DFT results

compound	space group	system	experiment	theory	result
Zr$_{2}$HfGe(201) slab	P4$_{2}$/n	-	-	r2SCAN meta-GGA	WF 3.54 eV
SrPtSi	P213	-	-	r2SCAN meta-GGA	net magnetic moment μ 0.00 μ_B/atom
PbCaN	P4/nmm	-	-	r2SCAN+rVV10	V/N 21.0 A^3/atom
RuYSi(001) slab	P4/nmm	-	-	r2SCAN meta-GGA	WF 2.65 eV
ZnMn$_{3}$N antiperovskite	-	-	volume 11.88 Å³/atom (diffraction)	r2SCAN meta-GGA	V/N 12.2 A^3/atom
lanthanum oxide bromide (LaOBr)	P4/nmm	-	-	r2SCAN+rVV10	ΔE$_{f}$ -3.33 eV per atom
TiTaB3	Cmcm	(111) surface	-	DFT (PBEsol)	E$_{surf}$ 3.59 J/m^2
NbZrC$_{2}$	I4$_{1}$/amd	-	-	r2SCAN meta-GGA	net magnetic moment μ 0.00 μ_B/atom